| compound | symmetry | system | functional | remark | result | measured |
|---|---|---|---|---|---|---|
| VNbCN | Pmm2, No. 25 | - | DFT (LDA) | - | density of states within about 0.2 eV of the Fermi energy 0.504 states/eV per atom | - |
| Pb2SnTiO6 | Pmm2, No. 25 | - | DFT-PBE | - | length of lattice vector a 3.868 angstrom; lattice parameter b 7.736 angstrom; length of lattice vector c 4.960 angstrom; density 7.575 g cm⁻³; average nearest-neighbor distance ⟨d_NN⟩ 2.039 angstrom; min. NN distance for Pb 2.482 angstrom | - |
| SnSiO3 | Pm-3m | - | MACE-MPA-0 (machine-learned potential) | - | VRH shear modulus G 63.03 GPa; Young's modulus E in the Hill approximation 169.8 GPa; elastic stiffness constant C11 199.6 GPa; elastic stiffness constant C12 177.7 GPa; elastic stiffness constant C44 161.3 GPa; Voigt-Reuss-Hill Poisson ratio ν_VRH 0.347 | - |
| alpha-BiB3O6 | - | - | LAK | - | formation energy per atom -2.35 eV/atom | - |
| NdOI | P4/nmm | at 8 GPa | HSEsol | - | calculated band gap 2.97 eV | - |
| Mn2CoCuSb2 | R3m | - | DFT-PBE | - | calculated band gap 0.00 eV | - |
| ZrS2 | - | sheet, +1.5% uniaxial strain along a shortest lattice vector | WC | - | calculated E_g^dir 1.516 eV | - |
| wurtzite CdTe | P63mc | - | DFT-PBEsol | without LO-TO splitting | highest-frequency Γ mode without LO–TO splitting 144 cm⁻¹ | CdTe (F-43m): highest zone-centre phonon = 141 cm⁻¹ (Raman scattering) |
| ordered GaP0.2As0.6Sb0.2 | Cm, No. 8 | at the lattice parameters of In5PAs3Sb | PBE+D3(BJ) | - | calculated band gap 0.00 eV | - |
| MnFeNi2 | Pmmm | -2% biaxial strain in the (001) plane | DFT-PBEsol | - | length of lattice vector a 2.433 angstrom; lattice parameter b 3.472 angstrom; length of lattice vector c 5.027 angstrom; density 8.922 g cm⁻³; average nearest-neighbor distance ⟨d_NN⟩ 2.433 angstrom; shortest Mn nearest-neighbour distance 2.433 angstrom | - |
| Ni2AsSb | P-6m2 | - | MACE-MPA-0 (machine-learned potential) | - | elastic stiffness constant C44 52.86 GPa | - |
| RuSi2 | I4/mmm, No. 139 | at the lattice parameters of RuAl2 | DFT-PBEsol | - | average nearest-neighbor distance ⟨d_NN⟩ 2.597 angstrom; average of the 14 shortest interatomic distances from the Si site 2.796 angstrom | - |
| La2TiO5 | Pnma, No. 62 | - | DFT-r2SCAN | - | electron effective mass m* 2.18 m0 | - |
| Sr2ZrPbO6 | P4/mmm | - | DFT (LDA) | - | formation energy per atom -2.83 eV/atom | - |
| ScTe2Sb3Se | R3m, No. 160 | (10-10)-plane biaxial strain: -3% | DFT-r2SCAN | - | calculated band gap 0.00 eV | - |
| InGa3Se3S | P3m1 | - | PET-OMat-S+D3(BJ) (machine-learned potential) | - | elastic stiffness constant C44 11.07 GPa; Voigt-Reuss-Hill Poisson ratio ν_VRH 0.245 | - |